DFT results

YbPdAs [P6̄2m, no. 189] (at 2 GPa) was studied in r²SCAN (remark: doubtful: the pseudopotential, basis or grid may have caused an error), where its cell parameter a equals 6.785 Å, its unit cell dimension c equals 4.169 Å, its density ρ equals 10.62 g/cm^3, its mean nearest-neighbour (NN) spacing equals 2.713 Å, its minimum distance from Pd to its nearest neighbors equals 2.633 Å and its largest Pd–ligand distance in the first coordination shell equals 3.248 Å. As measured, YbPdAs (hexagonal ZrNiAl-type, P-62m) at ambient pressure has a = 7.002, c = 3.914 Å (300 K, powder neutron diffraction).
Within SCAN+rVV10, C6H10O3 [P32] is found to have a volume per atom of 8 Å^3/atom. Experimentally, it has a volume of 8.81 Å³/atom (180 K, diffraction).
elpasolite Cs₂KCrF₆ was studied in SCAN, where its max. atomic spin moment m_s equals 2.830 μ_B.
MgGa₆Al [P4/mmm, no. 123] was studied in HSE (remark: doubtful: the k-mesh, or the interpolation on it, may be too coarse), where its D(E) averaged from about 0.2 eV below to about 0.2 eV above E_F equals 0.329 states/eV per atom.
Within GGA-PBEsol, Ag₂ZnSnSTe₃ [Cm, no. 8] is found to have a calculated E_gap of 0.0 eV.
FeSeO [P2₁/c, no. 14] (+1.2% biaxial strain in the (100) plane) was studied in HSE, where its E(ε) − E(0) equals 3.472 meV/atom and its mean in-plane normal stress in the tension-positive convention equals 3.853 GPa.
CoFe [C2/m, no. 12] (+3% biaxial strain in the (001) plane, other dimensions held) was studied in PBEsol+DMFT, where its largest screened d-shell local moment in the paramagnetic phase equals 0.922 μ_B, its largest instantaneous d-shell magnetic moment equals 2.054 μ_B and its quasiparticle mass enhancement equals 1.978.
Within WC, MgPt₂Al [P4/mmm, no. 123] (remark: doubtful: it includes the strain energy of another functional's geometry) is found to have an enthalpy of formation of -1.0 eV atom⁻¹.
Within HSE12s, BaCuN [C2/c] is found to have a calculated minimum direct band gap of 0.684 eV.
Within GGA-PBEsol, Na₂SrBe₂F₈ [R3̄m, no. 166] (+1.2% shear strain between [11-20] and [1-100]) is found to have a shear stress of 0.204 GPa.
Within SevenNet-l3i5 (machine-learned potential), TiPt₃Al₅ [Imm2, no. 44] is found to have a volume per atom of 18 Å^3/atom.
Au2ZnGeS2Se2 [Fmm2] was studied in SevenNet-l3i5 (machine-learned potential), where its lowest optical phonon frequency at Γ (imaginary shown as negative) equals -40.84 cm⁻¹.